First-principles data

[r²SCAN+U] MgV3O7 in Pnma: bulk modulus B0 = 80 GPa
[DFT-r2SCAN] Al3AsSe3 in Cm: bulk modulus B0 = 45 GPa
[r²SCAN+rVV10] Ga4SiSb2Te in I-42m, No. 121: bulk modulus B0 = 57 GPa
[DFT-r2SCAN] Cu4HfTe4 in P-43m, No. 215: bulk modulus B0 = 60 GPa
[DFT-r2SCAN] CaAl2P2 in P6_3/mmc, No. 194: bulk modulus B0 = 73 GPa
[DFT-PBEsol] MgPd5Te in P4/mmm: bulk modulus B0 = 146 GPa
[DFT-r2SCAN] MoPt2-type VPt2: bulk modulus B0 = 240 GPa
[r²SCAN+D4] AsSeS in C2/m, No. 12: bulk modulus B0 = 27 GPa
[DFT-r2SCAN] LiCaP in Pnma, No. 62: bulk modulus B0 = 51 GPa
[DFT-r2SCAN] CeTiGe in I4/mmm, No. 139: bulk modulus B0 = 73 GPa
[DFT-r2SCAN] α-NbO2 in I41/a: bulk modulus B0 = 237 GPa; vs experiment: bulk modulus = 235 GPa
[DFT-r2SCAN] ScTe5 in P-1, No. 2: bulk modulus B0 = 14 GPa
[DFT-r2SCAN] Pt2AlO6 in Pnnm: bulk modulus B0 = 187 GPa
[DFT-r2SCAN] Ti6Re5Sn in Immm, No. 71: bulk modulus B0 = 213 GPa
[DFT-r2SCAN] rock-salt ZrSe: bulk modulus B0 = 117 GPa
[DFT-r2SCAN] Th2S3-type Ti2O3: bulk modulus B0 = 258 GPa; vs experiment: bulk modulus = 296 GPa (powder, synchrotron X-ray diffraction in a diamond anvil cell)